First-principles data

Task: estimate the GGA-PBE result for BaCaGa2Bi2 (P2/m) (-1.2% uniaxial strain along [100]).
Answer: density of states N(E) averaged over approximately E$_{F}$ ± 0.2 eV 0.347 states/eV per atom

Q: What does GGA-PBEsol give for Ni$_{2}$PAs (Amm2) ((001) plane strained biaxially by -1.5%)?
A: The atomic volume is 12.8 Å^3/atom.

Q: What does LDA give for B2NP (P3m1)?
A: The compression modulus is 229 GPa.

Task: estimate the SevenNet-0 (machine-learned potential) result for CoZr3Ni2Si3 (P3m1) (remark: doubtful: it relaxed to a cell whose proportions differ from the given one's by over 8%).
Answer: ΔH$_{f}$ -0.50 eV/atom

Q: What does rev-vdW-DF2 give for CdZnGe$_{2}$O$_{4}$ (Cm)?
A: The calculated density is 6.285 g/cm3, the mean nearest-neighbour distance is 1.936 angstrom, the lattice parameter a is 4.782 angstrom, the length of lattice vector b is 4.420 angstrom, the unit cell dimension c is 9.677 angstrom and the β (conventional cell) is 90.47 °.

Task: estimate the GGA-PBEsol result for a two-dimensional (2D) nanosheet of BiSb$_{3}$Te$_{6}$.
Answer: IP 5.06 eV

Q: What does GGA-PBEsol give for cubic BaTiO3 (Pm-3m) (+3% uniaxial strain along [111])?
A: The strain energy per atom is 10.42 meV atom⁻¹ and the tension-positive uniaxial stress is 8.776 GPa.

Q: What does GGA-PBEsol give for Ni$_{3}$Cu$_{3}$Sn$_{2}$ (Pm)?
A: The lattice parameter a is 4.603 angstrom, the length of lattice vector b is 4.254 angstrom, the unit cell dimension c is 5.325 angstrom, the calculated density is 9.623 g/cm3, the mean nearest-neighbour distance is 2.561 angstrom and the β (conventional cell) is 90.06 °.

Task: estimate the PET-MAD-S 1.6 (machine-learned potential) result for TiNb$_{2}$MoN$_{4}$ (P3m1) ((11$\bar{2}$0) plane strained biaxially by +1%).
Answer: strain energy per atom 3.618 meV atom⁻¹ and avg. in-plane stress (+ = tension) 5.543 GPa

Q: What does MACE-MPA-0 (machine-learned potential) give for Cs$_{2}$AgScF$_{6}$ (Fm$\bar{3}$m)?
A: The longitudinal wave velocity of the polycrystalline aggregate is 2.890 km s⁻¹, the shear sound speed (polycrystalline) is 1.079 km s⁻¹ and the Θ$_{D}$ (elastic) is 136.4 K.

Q: What does LDA give for TiRuO$_{4}$ (Cmmm) ((100) plane strained biaxially by +3%)?
A: The magnetic moment is 0.14 μB/atom.

Task: estimate the GGA-PBEsol result for TiMoN$_{2}$O$_{2}$ (C2/m) ((010) plane strained biaxially by +1%).
Answer: m$_{e}$* 0.85 m_e

Q: What does GGA-PBEsol give for LiBiCl$_{6}$ (R$\bar{3}$) (uniaxial strain ∥ [0001]: +2%)?
A: The atomic volume is 24.4 Å^3/atom.

Task: estimate the LDA result for FeCr$_{2}$Se$_{4}$ (C2/m) ((010) plane strained biaxially by -1.5%).
Answer: atomic volume 14.7 Å^3/atom

Task: estimate the GGA-PBE result for rock-salt CrN (remark: not the ground state).
Answer: atomic volume 8.9 Å^3/atom
Experimentally, it has a volume of 8.92 Å³/atom (diffraction).

Task: estimate the GGA-PBE result for NbMoS$_{4}$ (P2/m) (remark: doubtful: it includes the strain energy of another functional's geometry).
Answer: ΔH$_{f}$ -0.81 eV/atom

Q: What does GGA-PBEsol give for Ba$_{2}$Hg$_{3}$As$_{2}$O$_{2}$ (I4/mmm)?
A: The ΔH$_{f}$ is -0.98 eV/atom.

Q: What does PBE+D3(BJ) give for Sb$_{2}$STe$_{2}$ (P3m1) ((0001)-plane biaxial strain: -3.6%, cell clamped out of plane)?
A: The mean nearest-neighbour distance is 2.874 angstrom, the d$_{min}$(Te–first shell) is 2.922 angstrom and the longest center-to-vertex distance in the Te coordination polyhedron is 3.116 angstrom.

Q: What does GGA-PBE give for alpha-quartz GeO$_{2}$ (P3$_{2}$21) ((10$\bar{1}$0) plane strained biaxially by +2%) (remark: doubtful)?
A: The hole eff. mass (directional harmonic avg.) is 8.312 m_e.

Q: What does GGA-PBEsol give for WTiSi$_{2}$ (Pmc2$_{1}$)?
A: The ΔH$_{f}$ is -0.45 eV/atom.

Task: estimate the PW91 result for a two-dimensional (2D) nanosheet of Mo$_{4}$Se$_{7}$S (-1% equibiaxial in-plane strain) (remark: doubtful).
Answer: EA 3.72 eV

Task: estimate the LDA result for In3P2As (Imm2) (remark: doubtful: it includes the strain energy of another functional's geometry).
Answer: relative energy E$_{rel}$ (reference: Pmm2 ordering) -1.229 meV atom⁻¹

Task: estimate the r²SCAN result for h-BN (P63/mmc) (started as P63/mmc) (remark: doubtful: it includes the strain energy of another functional's geometry).
Answer: structural energy difference relative to the P$\bar{6}$m2 form 1.75 meV atom⁻¹

Q: What does rev-vdW-DF2 give for PbZnTe2 (Pmn21)?
A: The ΔH$_{f}$ is -0.23 eV/atom.